DFT results

compound  space group  system  theory  remark  result  measured
ZrPtS2Se2  Pm  isolated sheet, 2-layer stack  r²SCAN  doubtful  IP 5.21 eV  -
Pd4Co2Si3  Amm2  -  GGA-PBE  -  magnetic moment per atom 0.09 μ_B/atom  -
RbSn2AsBr2  P-6m2  substitutional sulfur on the bromine site (SBr), substituted fraction x = 1/8  DFT-LDA  -  calculated HOMO-LUMO energy gap ΔE_HL 0.000 eV  -
β-Si3N4  P63/m  (0001)-oriented surface, 4.4 Å thick film  DFT-LDA  -  calculated lowest direct band-gap energy E_dir 1.294 eV  bulk Si3N4 (cubic spinel, Fd-3m): band gap 4.8 eV (powder, soft X-ray absorption and emission spectroscopy)